DFT results

crystal & symmetry & system & method & remark & result & observed \\
\hline
AuTe2Cl & Cmcm, #63 & under 1 GPa pressure & PBE & - & lattice constant a 4.097 Å; lattice constant b 12.25 Å; lattice constant c 8.725 Å; density 7.395 g/cm³; mean distance to the nearest neighbour 2.814 Å; shortest distance from Te to its first shell of neighbours 2.709 Å & AuTe2Cl (Cmcm): a = 4.02, b = 11.867, c = 8.773 Å (diffraction, on the paper's own axes) \\
Pr2CuS4 & I4/mmm & - & PBEsol & - & lattice constant a 4.347 Å; lattice constant c 14.92 Å; density 5.579 g/cm³; mean distance to the nearest neighbour 2.489 Å & - \\
Gd12Fe6Sn & Im-3 & - & PBE+U & - & lattice constant a 9.892 Å & - \\
Zr$_5$C$_2$N$_3$ & R$\bar{3}$m & (0001) biaxial strain, ε = +1.2% & PBEsol & - & lattice constant a 3.297 Å; lattice constant c 39.51 Å; density 6.995 g/cm³; mean distance to the nearest neighbour 2.303 Å; shortest distance from C to its first shell of neighbours 2.304 Å; longest distance from C to its first shell of neighbours 2.315 Å & - \\
Zr2Al & I4/mcm & +1.6% biaxial strain in the (001) plane & PBEsol & - & lattice constant a 6.894 Å; lattice constant c 5.205 Å; density 5.622 g/cm³; mean distance to the nearest neighbour 2.818 Å; shortest distance from Zr to its first shell of neighbours 2.926 Å; longest distance from Zr to its first shell of neighbours 3.707 Å & unstrained Zr2Al (I4/mcm): a = 6.854, c = 5.501 Å (powder, X-ray diffraction); unstrained Zr2Al (phase not stated): density 5.654 g/cm³ (X-ray density) \\
ZrHf7Si8 & Pmmm & at 8 GPa & r2SCAN & - & lattice constant a 3.814 Å; lattice constant b 7.575 Å; lattice constant c 9.105 Å; density 9.880 g/cm³; mean distance to the nearest neighbour 2.685 Å; shortest distance from Zr to its first shell of neighbours 2.697 Å & - \\
rutile ZnF2 & P42/mnm & - & PBE & - & lattice constant a 4.795 Å; lattice constant c 3.172 Å; density 4.707 g/cm³; mean distance to the nearest neighbour 2.064 Å & a = 4.703, c = 3.134 Å (296 K), density 4.9 g/cm³ (tetragonal) \\
FeVC & P3m1 & - & PBEsol & - & lattice constant a 2.856 Å; lattice constant c 4.166 Å; density 6.704 g/cm³; mean distance to the nearest neighbour 1.928 Å; shortest distance from C to its first shell of neighbours 1.894 Å; longest distance from C to its first shell of neighbours 1.995 Å & - \\
AlGa$_2$ScO$_6$ & R3 & (0001) biaxial strain, ε = -1.5% & PBEsol & - & lattice constant a 4.966 Å; lattice constant c 13.57 Å; density 5.283 g/cm³; mean distance to the nearest neighbour 1.909 Å; shortest distance from Ga to its first shell of neighbours 1.910 Å; longest distance from Ga to its first shell of neighbours 2.077 Å & - \\
Mn$_2$Ta Laves phase & - & - & PBEsol & - & lattice constant a 4.745 Å; lattice constant c 7.791 Å; density 12.72 g/cm³; mean distance to the nearest neighbour 2.475 Å & a = 4.864, c = 7.943 Å (C14) \\
ordered In$_{0.75}$Ga$_{0.25}$N & Pm & (001) biaxial strain, ε = +2% & PBE & - & lattice constant a 5.775 Å; lattice constant b 3.555 Å; lattice constant c 5.975 Å; density 6.365 g/cm³; mean distance to the nearest neighbour 2.092 Å; shortest distance from Ga to its first shell of neighbours 1.989 Å & - \\
ordered Sc$_{0.5}$Ga$_{0.5}$N & P3m1 & (11$\bar{2}$0) biaxial strain, ε = +2% & PBE & - & lattice constant a 3.429 Å; lattice constant c 5.419 Å; density 4.373 g/cm³; mean distance to the nearest neighbour 2.020 Å; shortest distance from Sc to its first shell of neighbours 2.067 Å; longest distance from Sc to its first shell of neighbours 2.175 Å & - \\
ordered Ga$_{0.25}$Al$_{0.75}$ & C2/m & (001) biaxial strain, ε = -3% & PBE & - & lattice constant a 9.338 Å; lattice constant b 2.848 Å; lattice constant c 5.150 Å; density 3.699 g/cm³; mean distance to the nearest neighbour 2.830 Å; shortest distance from Al to its first shell of neighbours 2.826 Å & - \\
ordered MgS$_{0.5}$Se$_{0.5}$ & P$\bar{4}$m2 & - & PBEsol & - & lattice constant a 4.099 Å; lattice constant c 5.784 Å; density 2.728 g/cm³; mean distance to the nearest neighbour 2.487 Å; shortest distance from Se to its first shell of neighbours 2.553 Å; longest distance from Se to its first shell of neighbours 2.553 Å & - \\
Ni3In2Bi2 & C2/m & - & r2SCAN & - & lattice constant a 12.45 Å; lattice constant b 4.189 Å; lattice constant c 5.412 Å; density 10.17 g/cm³; mean distance to the nearest neighbour 2.678 Å; β of the conventional cell 107.7 ° & - \\
ordered Si$_{0.5}$Ge$_{0.25}$Sn$_{0.25}$ & P3m1 & (0001) biaxial strain, ε = -1.5% & r2SCAN & - & lattice constant a 3.969 Å; lattice constant c 13.73 Å; density 4.387 g/cm³; mean distance to the nearest neighbour 2.446 Å; shortest distance from Sn to its first shell of neighbours 2.581 Å; longest distance from Sn to its first shell of neighbours 2.717 Å & - \\
ZrSrO$_3$ & Cmcm & - & PBEsol & - & lattice constant a 8.130 Å; lattice constant b 8.228 Å; lattice constant c 8.197 Å; density 5.495 g/cm³; mean distance to the nearest neighbour 2.184 Å & ZrSrO3 (Pnma): density 5.48 g/cm³ \\
PbCsI$_2$Br & P4/mmm & external pressure of 2 GPa & PBEsol & - & lattice constant a 6.093 Å; lattice constant c 5.678 Å; density 5.307 g/cm³; mean distance to the nearest neighbour 3.187 Å; shortest distance from Pb to its first shell of neighbours 2.839 Å; longest distance from Pb to its first shell of neighbours 3.047 Å & - \\
ordered InTe$_{0.5}$S$_{0.5}$ & Fmmm & +0.8% [001] uniaxial strain & r2SCAN & - & lattice constant a 6.975 Å; lattice constant b 11.72 Å; lattice constant c 11.86 Å; density 5.333 g/cm³; mean distance to the nearest neighbour 2.828 Å; shortest distance from S to its first shell of neighbours 2.506 Å & - \\
ordered Zr$_{0.5}$Ti$_{0.5}$Si & Pmmm & - & PBEsol & - & lattice constant a 3.763 Å; lattice constant b 3.862 Å; lattice constant c 4.354 Å; density 5.125 g/cm³; mean distance to the nearest neighbour 2.696 Å; shortest distance from Zr to its first shell of neighbours 2.696 Å & - \\
Al$_2$Mo$_3$Ta$_3$C$_4$ & P3m1 & - & PBEsol & - & lattice constant a 3.053 Å; lattice constant c 18.74 Å; density 10.24 g/cm³; mean distance to the nearest neighbour 2.246 Å & - \\
ZrSn3S8 & - & sheet, -0.75% uniaxial strain in its plane, at right angles to a shortest lattice vector & PBE & - & lattice constant a 3.692 Å; lattice constant b 12.76 Å; mean distance to the nearest neighbour 2.582 Å; height between the outermost atoms 3.022 Å; shortest distance from Zr to its first shell of neighbours 2.572 Å; longest distance from Zr to its first shell of neighbours 2.615 Å & - \\
B2 ZrRu & Pm-3m & at 6 GPa & PBE & - & lattice constant a 3.232 Å; density 9.458 g/cm³; mean distance to the nearest neighbour 2.799 Å; shortest distance from Zr to its first shell of neighbours 2.799 Å; longest distance from Zr to its first shell of neighbours 2.799 Å; change in volume -3.017 % & ZrRu (Pm-3m) at ambient pressure: a = 3.253 Å (diffraction) \\
Ni$_7$Eu$_3$BC & P6$_3$/mmc & - & PBE+U & - & lattice constant a 5.232 Å; lattice constant c 14.31 Å & - \\
Sn$_2$AgLi & P$\bar{3}$m1 & - & PBE & - & lattice constant a 4.448 Å; lattice constant c 5.456 Å; density 6.257 g/cm³; mean distance to the nearest neighbour 2.782 Å; shortest distance from Ag to its first shell of neighbours 2.728 Å; longest distance from Ag to its first shell of neighbours 2.837 Å & - \\
ordered Hf$_{0.5}$Zr$_{0.5}$Ta$_{1.5}$Nb$_{0.5}$C$_3$ & Cm & +2.25% [001] uniaxial strain & r2SCAN & - & lattice constant a 13.92 Å; lattice constant b 3.187 Å; lattice constant c 6.564 Å; density 11.47 g/cm³; mean distance to the nearest neighbour 2.230 Å; shortest distance from Nb to its first shell of neighbours 2.224 Å & - \\
bismuth iron aluminum oxide (Bi2FeAlO6) & Pmm2, #25 & -1% biaxial strain parallel to (001) & rev-vdW-DF2 & not the ground state & lattice constant a 3.651 Å; lattice constant b 7.291 Å; lattice constant c 4.762 Å; density 7.818 g/cm³; mean distance to the nearest neighbour 1.942 Å; shortest distance from Bi to its first shell of neighbours 2.300 Å & - \\
AlBN$_2$ & P3m1 & +2.4% [0001] uniaxial strain & PBEsol & - & lattice constant a 2.839 Å; lattice constant c 4.781 Å; density 3.273 g/cm³; mean distance to the nearest neighbour 1.654 Å; shortest distance from B to its first shell of neighbours 1.538 Å; longest distance from B to its first shell of neighbours 1.538 Å & - \\
Sn$_2$Mn$_4$Er & I4/mcm & - & PBE & - & lattice constant a 7.875 Å; lattice constant c 7.848 Å & - \\
Ni2Al5 & R-3m & -0.8% biaxial strain in the (0001) plane & LDA & - & lattice constant a 2.768 Å; lattice constant c 42.55 Å; density 4.451 g/cm³; mean distance to the nearest neighbour 2.470 Å; shortest distance from Ni to its first shell of neighbours 2.416 Å; longest distance from Ni to its first shell of neighbours 2.429 Å & - \\
V$_2$FeAuO$_7$ & C2 & (001) biaxial strain, ε = +1.5% & PBE & - & lattice constant a 7.379 Å; lattice constant b 8.377 Å; lattice constant c 5.049 Å; density 5.191 g/cm³; mean distance to the nearest neighbour 1.786 Å; shortest distance from V to its first shell of neighbours 1.684 Å & - \\
HfCl$_3$ & P6$_3$/mcm & external pressure of 1.5 GPa & r2SCAN+D3(BJ) & - & lattice constant a 6.117 Å; lattice constant c 5.860 Å; density 4.982 g/cm³; mean distance to the nearest neighbour 2.501 Å; shortest distance from Cl to its first shell of neighbours 2.501 Å; longest distance from Cl to its first shell of neighbours 2.501 Å & - \\